First-principles data

Formula, Space group, Case, Theory, Remark, Result, experimental value
Cs2ZnSnTe4, I-42m, "Pb on the Sn site, 1/4 substitution", PBEsol, -, calculated E_LUMO − E_HOMO 0.415 eV, -
Zr8CuNiGa2, P422, -, r2SCAN, -, enthalpy of formation -0.35 eV atom⁻¹, -
Hf2TiInC, P2/m, "Sc on the Hf site, 1/12 substitution", PBEsol, doubtful: it relaxed to a cell whose proportions differ from the given one's by over 8%, DOS near E_F (about ±0.4 eV) 0.632 states/eV per atom, -
LiTaCoAl, F-43m, "neutral Ta-on-Li antisite, 32-atom cell, from the pure elements", r2SCAN+rVV10, -, defect formation energy 2.50 eV, -
Ta3Mo3C4, P4mm, "neutral Ta vacancy (site 1 of 3), pure-element reservoirs, 40-atom supercell", r2SCAN+SOC, doubtful: it includes the strain energy of another functional's geometry, defect formation energy 4.35 eV, -
Sc2CoRuC4, P-4m2, -, TASK, -, calculated band gap 0.00 eV, -
Sc2NO, R-3m, "W on the Sc site, 1/26 substitution", optB88-vdW, doubtful: it includes the strain energy of another functional's geometry, substitutional energy 4.47 eV, -
HgZnS2, R3m, -, HSE06, -, calculated band gap 1.42 eV, -
Ca3Sn, P6_3/m, -, PET-OMat-S (machine-learned potential), -, mean atomic volume 32.1 Å³ per atom, -
Ca2Cu3ZnGa4, P-4m2, -, r2SCAN+SOC, -, DOS near E_F (about ±0.4 eV) 0.402 states/eV per atom, -
Zr3Co2PdAl3(10-10), P-62m, 6.0 Å thick, LDA, -, E_vac − E_F 3.80 eV, -
211 MAX phase Ti2AlC, -, "Sc on the Ti site, 1/16 substitution", MACE-MPA-0 (machine-learned potential), -, substitutional energy 0.59 eV, -
Ir2Zn2Ga, P4/mbm, "Al on the Zn site, 1/12 substitution", r2SCAN, -, DOS near E_F (about ±0.4 eV) 0.289 states/eV per atom, -
GaAl3AsP2Bi, Cm, -, GFN1-xTB (tight binding), -, compression modulus 55 GPa, -
Ruddlesden-Popper Ba2SnO4(1 0 0), -, 4.2 Å thick, HSE12, -, electron affinity χ 1.35 eV, -
NiCu(1 0 0), Pnma, 3.5 Å thick, HSEsol, doubtful, E_vac − E_F 4.66 eV, -
Ti3TaIn2(10-10), P-3m1, 12.1 Å thick, PBEsol, -, surface energy σ 2.02 J m⁻², -
LaRu2Sb2(1 0 1), I4/mmm, 4.1 Å thick, PBEsol+DMFT, -, long-time d-shell moment in the paramagnet (maximum over sites) 0.298 μ_B; largest instantaneous d-shell magnetic moment 1.571 μ_B; quasiparticle mass enhancement 1/Z 1.220, -
Cd2Hg3STe4(0 1 0), Cm, 6.8 Å thick, r2SCAN, -, average nearest-neighbor distance 2.689 Å; film thickness t from the outermost nuclear positions 5.115 Å; shortest nearest-neighbor distance 2.486 Å, -
YGaAl2N4, Pm, "Pb substituting for Ga, 1 in 4", LDA, doubtful: it includes the strain energy of another functional's geometry, substitutional energy 3.93 eV, -
Au5Cu2(1 1 0), C2/c, 8.9 Å thick, HSE06, -, E_vac − E_F 4.91 eV, -
MnFeAl2, -, "(110) film, about 8 Å thick, with ruthenium in place of the outermost iron", r2SCAN, doubtful, magnetization M 1.13 μB per atom, -
Ba3Ti2MnO9, P-3m1, "neutral Ba vacancy (site 1 of 2), 45-atom host supercell", r2SCAN, -, largest on-site spin moment 2.571 μ_B, -
Ti2PdN, P6_3/mmc, -, r2SCAN, -, DOS near E_F (about ±0.4 eV) 0.726 states/eV per atom, -
YNi2In(10-10), P6_3/mmc, 3.8 Å thick, MACE-MPA-0 (machine-learned potential), -, surface energy σ 1.43 J m⁻², -
NbIrB3, Cmcm, "(001) surface, 7.9 Å film", r2SCAN, -, average nearest-neighbor distance 1.999 Å; film thickness t from the outermost nuclear positions 6.463 Å; shortest nearest-neighbor distance 1.735 Å, -
PtS, P42/mmc, "Lu substituting for Pt, 1 in 16", HSE06, doubtful: it includes the strain energy of another functional's geometry, substitutional energy -1.92 eV, -
Cu2SnS3, Fdd2, -, PBEsol, -, mean atomic volume 19.5 Å³ per atom, "Cu2SnS3 (Cc): volume = 20.06 Å³/atom (293 K, diffraction)"
D024 TiPt3(0001), P6_3/mmc, 11.2 Å thick, HSEsol, -, E_vac − E_F 5.45 eV, "TiPt3 (Pm-3m): work function = 5.02 eV (single crystal, (111) face, ultraviolet photoelectron spectroscopy)"
majindeite (Mg2Mo3O8), -, -, PBEsol, doubtful: the cell's symmetry or starting geometry may have kept it from a lower structure, unit cell dimension a 5.741 Å; c-axis lattice parameter 10.34 Å, "a = 5.763, c = 9.877 Å (293 K, diffraction)"
Ti2Rh4Ni2B, I4/mmm, "V substituting for Ti, 1 in 8", r2SCAN+rVV10+SOC, -, substitutional energy 1.59 eV, -
Sc2GeTe4, I-4m2, -, PBEsol, -, C44 19.93 GPa; ν (Hill average) 0.253; longitudinal wave speed c_L in a polycrystal 4.053 km/s; aggregate shear-wave velocity V_S 2.331 km/s; Θ_D (elastic) 253.9 K, -